When Hf4AgIn in C2/m is calculated with PET-OMAD-S (machine-learned potential), the volume is 20.8 Å³ per atom.
We ran r²SCAN on Co on the Ni site (Co_Ni) in Y2PdNiBi2 in R3m (1 in 4) and found that its lattice constant a is 4.641 Å, its lattice constant c is 22.83 Å, its mean distance from the doped site to its 8 nearest neighbours is 2.794 Å and its change in volume per atom is -0.110 %.
When the (100) surface of GeSiO4 in P-421m (8.7 Å film) is calculated with PBE, the theoretical smallest direct gap is 2.905 eV.
We ran optB88-vdW on Ge2SiN4 in Pm (remark: doubtful: it includes the strain energy of another functional's geometry) and found that its formation energy is -0.49 eV per atom.
When the (11-20) surface of Ga2CO in P3m1 (8.3 Å film) is calculated with BLYP, the theoretical band gap is 0.00 eV.
When Mg4SnGeSi2N8 in P1 is calculated with r²SCAN, the theoretical band gap is 3.35 eV.
Measurements on GaSb (F-43m) find an electron affinity of 4.06 eV (approximate value). We ran PBEsol on the (10-10) surface of wurtzite gallium(III) antimonide in P63mc (7.5 Å film) and found that its electron affinity is 4.09 eV.
When the (110) surface of VCoSi in F-43m (15.3 Å film) is calculated with PBE, the work function is 4.41 eV.
We ran PBEsol on the (001) surface of S-phase MgCuAl2 (7.0 Å film) and found that its surface energy is 1.57 J/m².
When Co on the Pd site (Co_Pd) in PdCd3 in Pm-3m (1 in 8) is calculated with PBEsol, the density of states within about 0.4 eV of the Fermi level is 0.404 states/eV per atom.
We ran vdW-DF-cx on the (100) surface of ordered AlP0.6As0.4 in Imm2 (4.0 Å film) and found that its ionization potential is 5.95 eV.
When a sheet of ordered InSe0.5S0.5 in R3m (1 layer) is calculated with PBE0@PBE, the theoretical band gap is 3.15 eV.
In the lab, bulk HfAl3 (I4/mmm) shows a band gap of 0 eV (metallic, no gap). We ran PBE on the (100) surface of D023 HfAl3 in I4/mmm (5.9 Å film) and found that its theoretical band gap is 0.00 eV.
When the (100) surface of platinum dibismuthide in I4/mmm (6.8 Å film) is calculated with PBEsol, the work function is 4.38 eV.
When the (10-10) surface of WTiC2 in R-3m (5.3 Å film) is calculated with PBE, the mean distance to the nearest neighbour is 1.994 Å, the distance between the film's outermost nuclei is 4.382 Å and the shortest distance between two atoms is 1.934 Å.
When a (100) film of Ti2BC (about 9 Å thick (on the ordered crystal's own axes), with Mn for the outermost Ti) is calculated with PBE, the density of states within about 0.2 eV of the Fermi level is 0.700 states/eV per atom.
We ran PBE0@PBE on the (110) surface of chalcopyrite AGS in I-42d (6.1 Å film) and found that its electron affinity is 3.53 eV.
We ran r²SCAN on the (001) surface of rock-salt barium monoselenide (10.0 Å film) and found that its surface energy is 0.34 J/m².
In the lab, Cs2PtCl6 (Fm-3m) shows a volume of 29.41 Å³/atom (diffraction). We ran PBE on vacancy-ordered double perovskite caesium hexachloroplatinate and found that its volume is 32.5 Å³ per atom.
When Ge2BiSbTe5 in Cm is calculated with PBEsol, the formation energy is -0.08 eV per atom.
We ran CHGNet 0.3.0 (machine-learned potential) on NaBiS2 in R-3m and found that its volume is 24.3 Å³ per atom.
When the (11-20) surface of LiVO2 in R-3m (4.1 Å film) is calculated with PBEsol, the density of states within about 0.2 eV of the Fermi level is 0.225 states/eV per atom.
Experiment gives CdCO3 (R-3c) a volume of 11.39 Å³/atom (diffraction). We ran PBE+D3 on otavite (CdCO3) in R-3c and found that its volume is 11.9 Å³ per atom.
Measurements on EuS (Fm-3m) find a volume of 26.58 Å³/atom (diffraction). When EuS in Fm-3m is calculated with PBEsol, the volume is 23.3 Å³ per atom.